{"compound": "Al3Zn2Sn", "space_group": "P4/mmm, #123", "method": "r2SCAN meta-GGA", "energy of formation [eV/atom]": 0.18}
{"compound": "sphalerite-type CdSe", "system": "under uniaxial strain of -3% in the [111] direction", "method": "DFT-LDA", "calculated smallest direct gap [eV]": 0.222, "expt.": "unstrained CdSe (zincblende, F-43m): band gap 1.7 eV (300 K)"}
{"compound": "KInSe2", "space_group": "I-4m2", "system": "on the lattice of KInS2", "method": "DFT (PBEsol)", "calculated smallest direct gap [eV]": 1.367, "expt.": "KInSe2 (C2/c): band gap 2.71 eV (film, UV/visible spectroscopy)"}
{"compound": "CdAl4P4Te", "space_group": "R3m, #160", "system": "under uniaxial strain of +2% in the [11-20] direction", "method": "r2SCAN meta-GGA", "lowest optical phonon at the zone centre (negative if imaginary) [cm⁻¹]": 32.70}
{"compound": "YCoZnAl2", "space_group": "I4mm, #107", "method": "MACE-MPA-0 (machine-learned potential)", "remark": "doubtful: it relaxed to a cell whose proportions differ from the given one's by over 8%", "elastic constant C44 [GPa]": 51.16, "Poisson's ratio (Hill average)": 0.330, "longitudinal speed of sound in a polycrystal [km/s]": 5.083, "transverse speed of sound in a polycrystal [km/s]": 2.562, "elastic Debye temperature [K]": 329.6}
{"compound": "NaCaLaF6", "space_group": "P3", "method": "PET-MAD-S 1.6 (machine-learned potential)", "volume [Å³/atom]": 13.2}
{"compound": "InGaAsP", "space_group": "Cc, #9", "method": "SCAN+rVV10", "energy of mixing from InGaP2 and InGaAs2 in the I-42d structure [meV/atom]": 3.510}
{"compound": "LuYTl2Te3S", "space_group": "Pm, #6", "method": "PET-MAD-S 1.6 (machine-learned potential)", "energy of formation [eV/atom]": -1.36}
{"compound": "Ag2GeCdCl6", "space_group": "R3, #146", "method": "MS1", "volume [Å³/atom]": 24.9}
{"compound": "Mo4SiCN2", "space_group": "Pmm2, #25", "method": "DFT (PBEsol)", "density of states within about 0.2 eV of the Fermi level [states/eV per atom]": 0.410, "shear modulus (Hill average) [GPa]": 168.7, "Young's modulus (Hill average) [GPa]": 428.7, "Poisson's ratio (Hill average)": 0.271, "longitudinal speed of sound in a polycrystal [km/s]": 7.994, "transverse speed of sound in a polycrystal [km/s]": 4.483}
{"compound": "W2Al2S5O3", "space_group": "P1, #1", "method": "DFT (PBEsol)", "density [g/cm³]": 5.630, "mean distance to the nearest neighbour [Å]": 2.047, "lattice constant a [Å]": 5.165, "lattice constant b [Å]": 6.090, "lattice constant c [Å]": 6.468, "mean distance from O to its 3 nearest neighbours [Å]": 2.029}
{"compound": "Ga5N2P2As", "space_group": "Imm2, #44", "method": "r2SCANh", "calculated band gap [eV]": 1.37}